Simulation summary

1. Au₅Sr (space group P6/mmm): MACE-MPA-0 (machine-learned potential) volume 22.1 Å³ per atom; vs experiment: volume = 21.10 Å³/atom (diffraction)
2. Ga4C (space group P-43m), at 8 GPa: PET-OMAD-S (machine-learned potential) volume 14.2 Å³ per atom
3. P₂Zn₃ (space group Ia-3), at a pressure of 15 GPa: DFT-r2SCAN volume 15.8 Å³ per atom; vs experiment: P2Zn3 (P42/nmc) at ambient pressure: volume = 18.59 Å³/atom (diffraction)
4. HfTi2TaSi4 (space group Pmmm): DFT-PBE volume 15.7 Å³ per atom
5. O₅SnW (space group Pm), +1% biaxial strain parallel to (001): DFT-PBEsol volume 13.9 Å³ per atom
6. half-Heusler CuMnSb: WC (remark: not the ground state) volume 17.9 Å³ per atom
7. ordered Sn₀.₅Ge₀.₅Sb₂Se₄ (space group Cm): DFT-PBEsol volume 27.0 Å³ per atom
8. C₂HfSi (space group R3m), at a pressure of 9 GPa: SCAN volume 12.5 Å³ per atom
9. alpha′-CoFe, -1% biaxial strain parallel to (001): DFT-PBE volume 11.4 Å³ per atom; vs experiment: unstrained CoFe (Pm-3m): volume = 11.66 Å³/atom (diffraction)
10. Ta2W3CN4 (space group P-6m2): PET-OMat-S (machine-learned potential) volume 10.7 Å³ per atom
11. Ni₃Si (space group Pm-3m): MS2 volume 10.3 Å³ per atom
12. As₂CdSn (space group P3m1), at a pressure of 3 GPa: DFT-PBE volume 28.1 Å³ per atom
13. ordered Mg₀.₅Zn₀.₅Se (space group R3m): DFT (LDA) volume 23.3 Å³ per atom
14. CdCl₂ (space group R-3m), under uniaxial strain of +0.75% in the [1-100] direction: DFT (LDA) volume 23.2 Å³ per atom; vs experiment: unstrained CdCl2 (R-3m): volume = 24.94 Å³/atom (diffraction)
15. simple cubic Ge: DFT-PBE volume 19.9 Å³ per atom; vs experiment: Ge (Fd-3m): volume = 22.63 Å³/atom (298 K, diffraction)
16. B2 RuAl (space group Pm-3m), +1.6% uniaxial strain along [001]: DFT-PBEsol volume 13.3 Å³ per atom; vs experiment: unstrained RuAl (Pm-3m): volume = 13.39 Å³/atom (diffraction)